DFT results

KNiP3O9 in R3 by DFT-PBE -> volume per atom 15.2 Å3/atom; vs experimental value: volume = 14.58 Å³/atom (diffraction)
ordered Cd0.5Zn0.5Sn0.5Ge0.5O3 in No. 146, shear strain of +5.4% between the [0001] and [1-100] directions by DFT-PBE -> calculated minimum direct band gap 1.642 eV
TiNbAlC in No. 164 by DFT-PBEsol -> lattice parameter a 3.062 angstrom, lattice parameter c 13.77 angstrom, mass per unit volume 5.338 g/cc, nearest-neighbor distance averaged over all atoms 2.314 angstrom
TaCuS2 in No. 186, +3% (0001) biaxial strain, out-of-plane dimension fixed by DFT-PBE -> nearest-neighbor distance averaged over all atoms 2.354 angstrom, minimum first-shell distance around S 2.250 angstrom, longest S–neighbour distance in the first coordination sphere 2.559 angstrom
ThVB4 in No. 65 by r²SCAN+rVV10 (remark: doubtful: it includes the strain energy of another functional's geometry) -> heat of formation -0.72 eV per atom
KYSn2O6 in No. 225 by AM05 (remark: doubtful) -> hole eff. mass (directional harmonic avg.) 1.003 m₀
HfZr2Ti2N5 in R-3m, -2.4% biaxial strain in the (0001) plane by DFT-PBEsol -> electronic DOS in a window of about ±0.2 eV centered on the Fermi energy 0.367 states/eV per atom, strain energy Es 20.17 meV/atom, mean biaxial stress (tension positive) -12.50 GPa
CsLaSb2O7 in P4/mmm by r²SCAN+rVV10 (remark: doubtful: it includes the strain energy of another functional's geometry) -> heat of formation -2.23 eV per atom
Zn2SbI in No. 156 by PBE+D3(BJ) -> mass per unit volume 5.101 g/cc, nearest-neighbor distance averaged over all atoms 2.635 angstrom, lattice parameter a 4.433 angstrom, lattice parameter c 7.258 angstrom, mean distance d_avg of the 4 nearest atoms from the Sb site 2.562 angstrom
CuC2N2Te2, sheet by DFT (LDA) (remark: doubtful) -> average Te-site bond length (first coordination sphere) 2.010 angstrom
Li4YTaO6 in No. 5 by DFT-PBE -> heat of formation -2.69 eV per atom
PbCdS2 in No. 156 by DFT-PBE -> conduction-band effective mass 0.42 m₀
ordered AlP0.5Sb0.5 in No. 160, +2% (0001) biaxial strain, out-of-plane dimension fixed by DFT-PBE -> strain energy Es 8.641 meV/atom, mean biaxial stress (tension positive) 2.730 GPa
Zr3MoTi4Si8 in No. 25 by DFT-PBE -> mass per unit volume 5.045 g/cc, nearest-neighbor distance averaged over all atoms 2.611 angstrom, lattice parameter a 3.713 angstrom, cell length b 7.432 angstrom, lattice parameter c 9.372 angstrom, mean distance d_avg of the 12 nearest atoms from the Mo site 2.842 angstrom
Mg2Zn5O7 in No. 160, -0.5% equibiaxial strain in (10-10) by DFT (r2SCAN) -> lattice parameter c 54.96 angstrom, mass per unit volume 4.901 g/cc, nearest-neighbor distance averaged over all atoms 1.969 angstrom, minimum first-shell distance around Mg 1.960 angstrom, longest Mg–neighbour distance in the first coordination sphere 1.973 angstrom, ε⊥ (normal to the (10-10) plane) 0.549 %
Sn4Si4C5Ge3 in No. 6 by DFT (r2SCAN) -> volume per atom 17.0 Å3/atom
fcc Ag, external pressure of 9 GPa by DFT-PBEsol -> lattice parameter a 3.968 angstrom, mass per unit volume 11.47 g/cc, nearest-neighbor distance averaged over all atoms 2.806 angstrom, minimum first-shell distance around Ag 2.806 angstrom, longest Ag–neighbour distance in the first coordination sphere 2.806 angstrom, volumetric change -6.135 %; vs experimental value: Ag (Fm-3m) at ambient pressure: density = 10470 kg/m³ (298 K); Ag (fcc, Fm-3m) at ambient pressure: a = 4.09 Å (300 K, derived from recommended density)
Ge5Si3 in R3m, +2.25% uniaxial strain along [0001] by GFN1-xTB (tight binding) -> volume per atom 23.7 Å3/atom
TiPd3Al2 in No. 164, keeping the TiNi3Al2 lattice by DFT (r2SCAN) -> electronic DOS in a window of about ±0.2 eV centered on the Fermi energy 0.293 states/eV per atom
ZnSiO3 in No. 72, initial symmetry C2/c by SevenNet-0 (machine-learned potential) -> ΘD (elastic) 410.6 K
Ni2Al in No. 164, +1.5% [11-20] uniaxial strain by DFT (LDA) -> volume per atom 10.8 Å3/atom
TmV4GeSi in No. 58 by DFT-PBE -> lattice parameter a 6.979 angstrom, cell length b 15.37 angstrom, lattice parameter c 4.261 angstrom
CuPt-ordered In0.5Ga0.5P by PET-OMAD-S (machine-learned potential) (remark: without LO-TO splitting) -> maximum zone-center phonon frequency (no LO-TO splitting) 345 cm-1; vs experimental value: In0.5Ga0.5P (alloy, F-43m): highest zone-centre phonon = 372 cm⁻¹ (infrared transmission)
GeBi4Te7 in P-3m1 by HSE06@PBE -> calculated minimum direct band gap 0.675 eV; vs experimental value: band gap = 0.21 eV (electrical resistivity)
Pr2SnAu2 in P4/mbm by DFT-PBEsol -> electronic DOS in a window of about ±0.2 eV centered on the Fermi energy 3.122 states/eV per atom, spin polarization near EF 82.38 %, maximum spin magnetic moment on a single atom 2.014 μ_B
HgCoOSe in P3m1 by DFT-PBEsol (remark: not the ground state; doubtful) -> maximum spin magnetic moment on a single atom 1.455 μ_B
InSn in No. 194, -0.5% equibiaxial strain in (11-20) by PBE+D3(BJ) -> calculated bandgap 0.00 eV; vs experimental value: unstrained InSn (phase not stated): band gap = 0 eV (a metal, no gap)
VMoN2 in P4/mmm, on the lattice of HfMoN2 by WC -> electronic DOS in a window of about ±0.2 eV centered on the Fermi energy 0.952 states/eV per atom, average vF 3.108 10⁵ m/s, spin polarization near EF 18.79 %, maximum spin magnetic moment on a single atom 1.139 μ_B
LaPd in Cmcm by DFT (r2SCAN) (remark: doubtful: it includes the strain energy of another functional's geometry) -> heat of formation -0.85 eV per atom; vs experimental value: formation enthalpy = -150 kJ/mol (298 K, high temperature calorimetry)
Sn2Ge2SeS2Te in Pm, -0.8% uniaxial strain along [001] by rev-vdW-DF2 -> lattice parameter a 4.670 angstrom, cell length b 3.990 angstrom, lattice parameter c 11.07 angstrom, mass per unit volume 5.260 g/cc, nearest-neighbor distance averaged over all atoms 2.592 angstrom, minimum first-shell distance around Te 2.895 angstrom
Ba2FeSnO6 in No. 47 by PET-OMat-S (machine-learned potential) (remark: doubtful) -> Voigt–Reuss–Hill shear modulus 79.23 GPa, modulus of elasticity (Hill average) 195.0 GPa, ΔE (vs. P4/mmm phase) 0.17 meV/atom, Poisson's ratio (Voigt–Reuss–Hill average) 0.231, aggregate compressional wave velocity VP 5.911 km s⁻¹, S-wave velocity of the polycrystalline material 3.497 km s⁻¹
PtNi3Al4 in P4/mmm by DFT-PBEsol -> volume per atom 12.4 Å3/atom